First-principles data

- CdHgZn2TeSe3 (Pm): Stillinger-Weber (force field) volume per atom 26.5 Å³/atom
- CdZn3S3Te (Cm, monoclinic): HSE06 volume per atom 23.4 Å³/atom
- HfTi3V2Ta4C10 (Pm): HSE06 volume per atom 10.4 Å³/atom
- YNbSe4 (C2/c): GGA-PBEsol volume per atom 23.8 Å³/atom
- ZrTiNi2InSb (Fdd2, orthorhombic): r²SCAN volume per atom 18.1 Å³/atom
- CsZnI3 (C2/m): LDA volume per atom 38.5 Å³/atom
- WFe2Pt3 (P4/mmm, tetragonal): GGA-PBEsol volume per atom 14.0 Å³/atom
- VSnS2Se2 (Pm, monoclinic): rev-vdW-DF2 volume per atom 21.9 Å³/atom
- HfTiSi (P-62m, hexagonal): r2SCAN+SOC volume per atom 17.1 Å³/atom
- Zn4SSeTe2 (Amm2, orthorhombic): SevenNet-l3i5 (machine-learned potential) volume per atom 25.6 Å³/atom
- CsK2InBr4 (I4/mmm, tetragonal): r2SCAN-L volume per atom 39.2 Å³/atom
- Ba3SrBi2S (Immm, orthorhombic): HSE06 volume per atom 42.5 Å³/atom
- In3GaN4 (R-3m, rhombohedral): PET-MAD-S 1.6 (machine-learned potential) volume per atom 11.8 Å³/atom
- In2Al2P3As (Cm, monoclinic): r²SCAN volume per atom 23.6 Å³/atom
- alpha-PbO2: MACE-MPA-0 (machine-learned potential) volume per atom 14.4 Å³/atom [experiment: volume = 13.49 Å³/atom (diffraction)]
- Ba3RuFe2O9 (P-3m1, trigonal): r²SCAN volume per atom 12.7 Å³/atom